DFT results

orthorhombic ordered Ge0.375Si0.625 in Amm2, #38 by GFN1-xTB (tight binding) -> volume 22.8 Å³/atom
orthorhombic MoNbTaP3 in Amm2, #38 by PBEsol -> volume 15.0 Å³/atom
monoclinic Ga5AlAs6 in Cm, #8 by PET-OMat-S (machine-learned potential) -> volume 23.8 Å³/atom
tetragonal Zr2Si in I4/mcm, #140 by PBEsol -> volume 18.8 Å³/atom; vs measured: volume 19.29 Å³/atom (diffraction)
Cd3ZnS4 in Cm by PBEsol -> volume 23.3 Å³/atom
monoclinic ordered Sb2Se1.5Te1.5 in C2/m, #12 by PBEsol -> volume 28.9 Å³/atom
orthorhombic Cd3MgSSeTe2 in Pmm2, #25 by PBEsol -> volume 29.7 Å³/atom
CoAuSi4 in R-3m by PET-OMat-S (machine-learned potential) -> volume 15.3 Å³/atom
tetragonal AuCo in P4/mmm, #123 by SevenNet-0 (machine-learned potential) -> volume 14.8 Å³/atom
cubic TiHfSr2O6 in Fm-3m, #225 by PBEsol -> volume 12.9 Å³/atom
tetragonal CdAs2 in I4_122, #98 by PET-OMat-S (machine-learned potential) -> volume 26.6 Å³/atom
tetragonal ordered In0.8Ga0.2Sb in I-4m2, #119 by r2SCAN -> volume 33.9 Å³/atom
hexagonal MoTaC2 in P-6m2, #187 by LDA -> volume 10.6 Å³/atom
chalcopyrite InCuSe2 in I-42d, #122 by SevenNet-0 (machine-learned potential) -> volume 25.4 Å³/atom; vs measured: volume 24.30 Å³/atom (293 K, diffraction)
Ti3Sn in Cmcm by PBE -> volume 18.0 Å³/atom
Co2PtPdNi8 in Pm by PET-OMat-S (machine-learned potential) -> volume 11.7 Å³/atom
zinc-blende GaN in F-43m by PBE -> volume 11.8 Å³/atom; vs measured: GaN (P63mc): volume 11.52 Å³/atom (diffraction)
hcp Ag in P63/mmc by SCC-DFTB (tight binding) -> volume 19.3 Å³/atom; vs measured: volume 17.81 Å³/atom (diffraction)
orthorhombic SnCd2O4 in Pbam, #55 by MACE-MPA-0 (machine-learned potential) -> volume 13.2 Å³/atom; vs measured: volume 12.51 Å³/atom (diffraction)
tetragonal Mg4OF6 in P4_2/nmc, #137 by LDA -> volume 10.1 Å³/atom
orthorhombic WTa2CN2 in Amm2, #38 by r2SCAN -> volume 10.7 Å³/atom
Mg2PbP2 in P-4m2 by PBE -> volume 22.3 Å³/atom
monoclinic LiSbSe2 in P2_1/m, #11 by PBE -> volume 24.8 Å³/atom
orthorhombic WP2 in Cmc2_1, #36 by LDA -> volume 14.4 Å³/atom; vs measured: volume 14.64 Å³/atom (diffraction)